Computed values

| Compound | Symmetry | Case | expt. | Method | Remark | Result |
|---|---|---|---|---|---|---|
| HgZnS₂ | Cm | [010] axis strained uniaxially by -1.5% | - | DFT (r2SCAN) | - | longest Hg–neighbour distance in the first coordination sphere 2.561 Å; mean lateral strain ε_lat 0.468 % |
| PbZnSeTe | P3m1 | - | - | DFT-PBEsol | - | theoretical density 6.312 g cm⁻³; mean distance to the closest neighbouring atom 2.661 Å; lattice parameter a 4.107 Å; length of lattice vector c 8.628 Å; mean Pb-site bond distance (CN = 4) 3.091 Å |
| Ba₂ZnBiSb | Ima2 | - | - | DFT-PBE | - | atomic volume 38 Å³ per atom |
| WSe₃ | P4/nmm | - | - | PET-OMAD-S (machine-learned potential) | doubtful: it relaxed to a cell whose proportions differ from the given one's by over 8% | atomic volume 32 Å³ per atom |
| Fe2P-type Pt₂Ge | - | - | - | DFT-PBEsol | - | atomic volume 15 Å³ per atom |
| SrGa₂HfO₆ | Imm2 | - | - | DFT-PBEsol | - | theoretical density 7.469 g cm⁻³; mean distance to the closest neighbouring atom 1.999 Å; lattice parameter a 5.478 Å; lattice parameter b 7.661 Å; length of lattice vector c 5.314 Å; mean Ga-site bond distance (CN = 6) 1.998 Å |
| Ruddlesden–Popper KLaTiO₄ | - | pressure: 5 GPa | KLaTiO4 (P4/nmm) at ambient pressure: band gap 4.09 eV (powder) | DFT (LDA) | - | computed energy band gap 2.5 eV |
| cubic SrTiO₃ | - | - | volume 11.91 Å³/atom (diffraction) | PBE+rVV10L | - | atomic volume 12 Å³ per atom |
| HfPbCSn | P3m1 | - | - | SevenNet-0 (machine-learned potential) | - | formation energy 0.7 eV atom⁻¹ |
| CsRbPbBrI5 | Imm2 | - | - | PBE+SOC | - | computed energy band gap 0.0 eV |
| SrGeSe₃ | R32 | - | - | PW91 | doubtful | DOS within ~0.2 eV of EF 0.335 states/eV per atom |
| 1T-TaSe₂ | - | (0001) in-plane biaxial strain of -2.25% | unstrained TaSe2 (P63/mmc): volume 21.67 Å³/atom (diffraction) | r2SCAN+rVV10 | - | atomic volume 22 Å³ per atom |